Calculated properties

tetragonal NiFe (space group No. 99) / r2SCAN / total magnetic moment per atom: 1.73 μB per atom; vs expt.: Fe0.5Ni0.5 (alloy, Fm-3m): saturation moment per atom 1.65 μB (magnetisation)
cubic FeSi (space group No. 198), using the OsSi cell parameters / PBEsol / total magnetic moment per atom: 0.52 μB per atom; vs expt.: unstrained FeSi (phase not stated): saturation moment per atom 0.1 μB (5 K, disordered alloy, per Fe atom, magnetisation measurements)
Na2LiNi3O6 (space group P-1) / PBEsol / total magnetic moment per atom: 0.25 μB per atom
tetragonal BaCrS2 (space group No. 129) / PBEsol / total magnetic moment per atom: 0.99 μB per atom